crystal	symmetry	case	theory	remark	result	expt.
monoclinic Ag2In2GeSe6	Cc	on the r2SCAN+rVV10 structure	G0W0 from r2SCAN	-	computed Eg 1.57 eV	optical gap 1.55 eV (single crystal, 300 K)
monoclinic Ba3Sr2Ti5O15	C2/m	-	revTPSS	-	lattice parameter a 16.807 Å; lattice parameter b 5.608 Å; c lattice constant 6.867 Å; β 105.80 deg	-
CoP2	P21/c	-	r2SCANh	-	computed Eg 0.89 eV	band gap 0.34 eV (powder, temperature dependence of resistivity)
AgPd(IO3)3	P-1	-	revPBE+D3	-	formation enthalpy -0.21 eV/atom	-
beta-LiGaO2	-	-	BLYP	of the electrons alone, at long wavelengths	index of refraction 1.81; birefringence 0.0404	refractive index 1.7702 (single crystal, at 410 nm, least principal value)
orthorhombic NaB15	Imma	-	r2SCAN0	-	atomic volume 7.8 Å3/atom	volume 7.92 Å³/atom (diffraction)
EuPO4	P21/c	-	rev-vdW-DF2	-	formation enthalpy -2.86 eV/atom	formation enthalpy -1870 kJ/mol (powder, 298 K, oxide melt solution calorimetry)
claudetite I (As2O3)	-	-	r2SCAN+D4	-	atomic volume 15.5 Å3/atom	volume 15.30 Å³/atom (diffraction)